Crystal  Space group  Method  Result  measured
Ba₂Hf₇O₁₆  R3̄  PBE0  theoretical least direct gap 6.69 eV; density 9.15 g/cm³; energy above competing phases 39 meV/atom  -
Cd₃ZnS₄  I4̄2m  DFT-HSE06  theoretical least direct gap 2.32 eV  -
BaNb₂O₆  Pbam  DFT-HSE06  theoretical least direct gap 4.63 eV  BaNb2O6 (C2221): band gap 3.84 eV (powder, diffuse reflectance)
CdZn₄O₅  I4̄m2  DFT-HSE06  theoretical least direct gap 1.90 eV; theoretical band gap with spin-orbit coupling 1.89 eV; density 5.93 g/cm³; energy above competing phases 30 meV/atom  -